Computed values

| crystal | space group | case | theory | remark | atomic volume [Å3/atom] | experiment |
|---|---|---|---|---|---|---|
| Li2O | Pnma | +1.6% uniaxial strain along [100] | rigid-ion Morse (force field) | - | 7.8 | unstrained Li2O (Fm-3m): volume = 8.23 Å³/atom (diffraction) |
| GaTaHfC | #164 | - | r2SCAN+SOC | - | 15.1 | - |
| Ti6Se5O | #189 | - | DFT-r2SCAN | - | 15.9 | - |
| Ba4P2IBr | #10 | - | LAK | - | 40.1 | - |
| anatase HfO2 | I41/amd | at 6 GPa | r2SCAN-L | - | 13.5 | HfO2 (P21/c) at ambient pressure: volume = 11.53 Å³/atom (diffraction) |
| Ti4Te3Se | C2 | - | DFT-r2SCAN | - | 20.2 | - |
| Ca4Cu4Sb3As | I4mm | - | DFT-PBEsol | - | 21.4 | - |
| FeRh2In | P4/mmm | - | DFT-PBEsol | - | 14.6 | - |
| Cu7Si | #225 | - | r2SCAN+rVV10 | - | 11.4 | - |
| MgCdInBi | Pmmm | -0.8% uniaxial strain along [001] | r2SCAN+SOC | - | 25.6 | - |
| AgSbS | #12 | - | r2SCAN+D4+SOC | - | 23.8 | - |
| ZnGeO3 (zinc metagermanate) | #2 | - | DFT-PBEsol | - | 13.7 | - |
| Au5Pd3Pt4 | #8 | - | EAM (force field) | - | 15.7 | - |
| SnInNaO4 | #82 | - | SevenNet-l3i5+D3(BJ) (machine-learned potential) | - | 18.2 | - |
| 3R-molybdenum(IV) selenide | - | uniaxial [0001] strain of -0.8% | GFN1-xTB (tight binding) | doubtful: it relaxed to a cell whose proportions differ from the given one's by over 8% | 20.0 | - |
| Zr2MgO5 | #63 | - | SevenNet-0+D3(BJ) (machine-learned potential) | - | 13.7 | - |
| Ag4Se3 | #141 | - | MACE-MPA-0 (machine-learned potential) | - | 28.9 | - |
| MgZnO2 | C2/m | at 2.5 GPa | PET-MAD-S 1.6 (machine-learned potential) | - | 9.4 | - |
| 1T-vanadium(IV) sulfide | - | uniaxial [11-20] strain of +1.2% | DFT (LDA) | doubtful | 15.6 | - |
| ZnLi2Au | #216 | - | PET-OMat-S (machine-learned potential) | - | 15.1 | - |
| GaLi2LuS4 | #82 | - | PBEsol+D3(BJ) | - | 21.2 | - |
| Al6RhNi3Nb2 | #107 | pressurized to 5 GPa | DFT-PBEsol | - | 13.2 | - |
| TiMoS3Se | P3m1 | - | GFN1-xTB (tight binding) | doubtful: it relaxed to a cell whose proportions differ from the given one's by over 8% | 18.1 | - |
| NbHfSc2O | #123 | - | AM05 | - | 16.7 | - |
| BeAl2Te4 | I-4 | - | DFT-PBEsol | - | 28.1 | - |
| TaZr3N4 | #25 | - | DFT-r2SCAN | - | 11.6 | - |
| 2H-copper(I) aluminate | #194 | biaxially strained by -2% in the (11-20) plane | DFT-r2SCAN | - | 9.6 | unstrained CuAlO2 (P63/mmc): volume = 9.99 Å³/atom (diffraction) |
| GaPO4 (gallium orthophosphate) | #216 | - | DFT-r2SCAN | - | 18.7 | GaPO4 (P3121): volume = 12.60 Å³/atom (173 K, diffraction) |
| PbInSb | #186 | - | WC | - | 30.9 | - |
| BiYK2S4 | #10 | uniaxial [100] strain of +2.25% | PET-OMAD-S (machine-learned potential) | - | 26.1 | - |
| YLiRb2F6 | #225 | - | DFT (LDA) | - | 14.3 | - |
| MoO3 (molybdic oxide) | #182 | - | LDA+U | - | 11.4 | MoO3 (Pnma): volume = 12.69 Å³/atom (diffraction) |